NaLaTi2O6 (P4/mmm) by PBE (remark: doubtful) → m_h* (harmonic average over directions) 1.266 mₑ
PbTi2SnO6 (P4mm), +1.5% biaxial strain in the (110) plane by r2SCAN → m_h* (harmonic average over directions) 0.542 mₑ, strain energy E_s 1.888 meV atom⁻¹, average in-plane normal stress (+ tensile, − compressive) 1.770 GPa
Zn4SeTe3 (P-4m2) by PBEsol → m_h* (harmonic average over directions) 0.190 mₑ, isotropic shear modulus μ (Hill approximation) 24.77 GPa, polycrystalline Young's modulus (Hill) 64.38 GPa, elastic stiffness coefficient c11 92.89 GPa, elastic stiffness coefficient c12 25.79 GPa
Al4TeSeS2 (P3m1) by PBE+D3 → m_h* (harmonic average over directions) 0.305 mₑ
Ga6PAs4Sb (R3) by mBJ → m_h* (harmonic average over directions) 0.203 mₑ
clinopyroxene magnesium metagermanate, at 4.5 GPa by rev-vdW-DF2 → m_h* (harmonic average over directions) 2.012 mₑ
CdZn4S4Se (R3m), +0.75% biaxial strain in the (0001) plane by PBE → m_h* (harmonic average over directions) 0.342 mₑ
Bi2ScAlO6 (P4/mmm) by mBJ (remark: doubtful) → m_h* (harmonic average over directions) 1.512 mₑ
La2NF2Br (P-6m2) by PBEsol → m_h* (harmonic average over directions) 2.249 mₑ
HfSnS4 (P-3m1) by LDA → m_h* (harmonic average over directions) 0.666 mₑ
Cd2Zn3S4Se (R3m), on the lattice of Mg2Zn3S4Se by PBEsol → m_h* (harmonic average over directions) 0.337 mₑ
27R-carborundum, +3% biaxial strain in the (0001) plane, other dimensions held by LAK → m_h* (harmonic average over directions) 0.504 mₑ [experimental value: unstrained SiC (phase not stated): hole mass = 1 m_e]
YScAl2N4 (Pmm2), -0.75% biaxial strain in the (100) plane by PBEsol → m_h* (harmonic average over directions) 0.416 mₑ
anhydrous magnesium chloride (P4_2/mnm) by PBE → m_h* (harmonic average over directions) 1.593 mₑ
Na4LiF5 (I4/mmm) by r2SCAN (remark: doubtful) → m_h* (harmonic average over directions) 3.953 mₑ
hexagonal zinc monosulfide, +3% uniaxial strain along [1-100], other dimensions held by LDA → m_h* (harmonic average over directions) 0.466 mₑ, strain energy E_s 7.085 meV atom⁻¹, uniaxial tensile stress (negative in compression) 3.998 GPa [experimental value: unstrained ZnS (P63mc): hole mass = 0.49 m_e (in the basal plane, top)]
vacancy-ordered double perovskite cesium hexachloroplatinate(IV), +1.5% biaxial strain in the (001) plane, other dimensions held by GLLB-SC (remark: doubtful) → m_h* (harmonic average over directions) 4.727 mₑ
InGaAlN3 (Cm) by r2SCAN (remark: doubtful) → m_h* (harmonic average over directions) 0.453 mₑ
Sr2PbTiO6 (P4/mmm) by r2SCAN → m_h* (harmonic average over directions) 1.281 mₑ
MgZn3S2Se2 (P3m1), +1% uniaxial strain along [1-100] by optB88-vdW → m_h* (harmonic average over directions) 0.460 mₑ
Y2Ga3AlN6 (Cm) by PBEsol → m_h* (harmonic average over directions) 1.302 mₑ
Y3ScO6 (R3), +0.5% biaxial strain in the (10-10) plane by PBEsol (remark: doubtful) → m_h* (harmonic average over directions) 2.916 mₑ
InGa3Se3S (P3m1), -1.2% biaxial strain in the (0001) plane by LDA → m_h* (harmonic average over directions) 0.218 mₑ
aluminum orthotantalate (C2/c), +2.25% biaxial strain in the (001) plane by PBEsol (remark: doubtful) → m_h* (harmonic average over directions) 2.253 mₑ
KCuH2O2 (C2) by PBEsol+D3(BJ) (remark: doubtful) → m_h* (harmonic average over directions) 6.957 mₑ
HfZrS4, two-dimensional structure by optB86b-vdW → m_h* (harmonic average over directions) 0.260 mₑ
hafnium germanate (P-42_1m) by PBE+U → m_h* (harmonic average over directions) 1.891 mₑ
InAlSb2 (P-4m2), +1% biaxial strain in the (110) plane by PBEsol → m_h* (harmonic average over directions) 0.065 mₑ, strain energy E_s 1.328 meV atom⁻¹, average in-plane normal stress (+ tensile, − compressive) 0.666 GPa
Ca2TeO5 (C2/c) by PBE → m_h* (harmonic average over directions) 2.703 mₑ
Ge2Sn3O10 (Cmmm) by PBEsol → m_h* (harmonic average over directions) 1.582 mₑ
cubic perovskite lead metastannate (Pm-3m) by WC (remark: doubtful) → m_h* (harmonic average over directions) 1.415 mₑ
silicon(IV) oxide (P6_422), -2.4% biaxial strain in the (0001) plane by PBE (remark: doubtful) → m_h* (harmonic average over directions) 2.211 mₑ